Simulation summary

At the r²SCAN level, MnNiP4 (P2/m) (remark: without LO-TO splitting) shows a highest optical phonon frequency at Γ of 487 cm⁻¹.
According to HSE06, the copper nickel antimonide CuNiSb (F-43m, No. 216) has a formation energy from the elements of -0.2 eV atom⁻¹.
At the r²SCAN level, ordered Ge0.3Si0.7 (R3m, No. 160) (+1.5% biaxial strain in the (0001) plane) (remark: without LO-TO splitting) shows a highest optical phonon frequency at Γ of 495 cm⁻¹. Experimentally, Ge0.3Si0.7 (alloy, Fd-3m) has a highest zone-centre phonon of 499 cm⁻¹ (film, Raman).
According to r2SCAN+D3(BJ), ordered BiOBr0.5I0.5 (P4mm, No. 99) (remark: without LO-TO splitting) has a highest optical phonon frequency at Γ of 462 cm⁻¹.
According to r²SCAN, the scandium indium yttrium nitride Sc2In2Y3N7 (R3m, No. 160) has a conduction-band effective mass of 0.47 mₑ.
At the r²SCAN level, K2S2O5 (P21/m) (remark: without LO-TO splitting) shows a highest optical phonon frequency at Γ of 1177 cm⁻¹.
According to HSE06, orthorhombic NiGe (Pnma) (-0.8% biaxial strain in the (010) plane) has a lowest zone-center optical phonon frequency (negative if imaginary) of 107.0 cm⁻¹.
At the LDA level, the cesium aluminum silicide CsAlSi (P6_3/mmc, No. 194) shows an atomic volume of 31 A^3/atom.
According to HISS, NbPt3 (Fmmm) has a density of states within about 0.4 eV of the Fermi energy of 0.329 states/eV per atom.
At the r²SCAN level, L12 PtAu3 (remark: without LO-TO splitting) shows a highest optical phonon frequency at Γ of 154 cm⁻¹.
According to PBEsol, MgZn5S4Se2 (P3m1, No. 156) (-1% biaxial strain in the (0001) plane) has an E_strain of 1.796 meV atom⁻¹ and a ⟨σ_∥⟩ (tension positive) of -1.404 GPa.
According to PBEsol, ordered Sn0.25Si0.75 (R3m, No. 160) (remark: without LO-TO splitting) has a highest optical phonon frequency at Γ of 474 cm⁻¹.
At the HSE06 level, Fr2K2OI2 (I4/mmm) shows a lowest zone-center optical phonon frequency (negative if imaginary) of 27.03 cm⁻¹.
According to AM05, ordered InP0.25As0.75 (C2/m, No. 12) (remark: doubtful: it includes the strain energy of another functional's geometry) has a formation energy from the elements of 0.0 eV atom⁻¹.
At the LDA level, the magnesium lead sulfide MgPb2S3 (Immm, No. 71) (remark: doubtful) shows a directional harmonic mean hole mass ⟨1/m_h*⟩⁻¹ of 0.260 mₑ.
According to r²SCAN, Cd5S4Se (Imm2) (remark: without LO-TO splitting) has a highest optical phonon frequency at Γ of 291 cm⁻¹.